formula & space group & system & functional & bulk modulus [GPa] & measured \\
\hline
monoclinic cobalt(III) fluoride (CoF$_3$) & C2/c, #15 & - & r²SCAN+U & 31 & - \\
ThCN & C2/m & - & r²SCAN & 106 & - \\
tetragonal WZrC$_2$ & P4/mmm, #123 & - & r²SCAN & 300 & - \\
rutile VO2 & P42/mnm & - & r²SCAN & 242 & VO2 (monoclinic M1, P21/c): bulk modulus 194 GPa (single crystal, 300 K, single-crystal XRD equation of state) \\
β-molybdenum diboride & - & - & r²SCAN & 312 & bulk modulus 299 GPa (powder, synchrotron XRD in a diamond anvil cell) \\
triclinic Hg$_3$Tl$_2$PoTe$_3$ & P$\bar{1}$, #2 & - & r²SCAN+rVV10 & 25 & - \\
trigonal SnSr$_2$I$_3$ & P$\bar{3}$m1, #164 & - & r²SCAN+rVV10 & 16 & - \\
Li2WTcO6 & R3 & - & r²SCAN+U & 153 & - \\
rhombohedral Bi$_3$SbTe$_4$Se$_2$ & R$\bar{3}$m, #166 & - & r²SCAN+rVV10 & 31 & - \\
orthorhombic WTiN$_2$ & Imm2, #44 & - & r²SCAN & 350 & - \\
cubic Ni$_3$Co$_{20}$B$_6$ & Fm$\bar{3}$m, #225 & - & r²SCAN & 229 & - \\
ThFe2 & P63/mmc & - & r²SCAN & 94 & - \\
orthorhombic zinc tin nitride (ZnSnN$_2$) & Pmc2$_1$, #26 & - & r²SCAN & 153 & - \\
Tl2Te3O7 & P-1 & - & r²SCAN+rVV10 & 31 & - \\
triclinic Bi$_2$B$_9$S$_9$ & P$\bar{1}$, #2 & spin-restricted & r²SCAN+rVV10 & 42 & - \\
BaAu2S2 & I41/amd & - & r²SCAN & 39 & - \\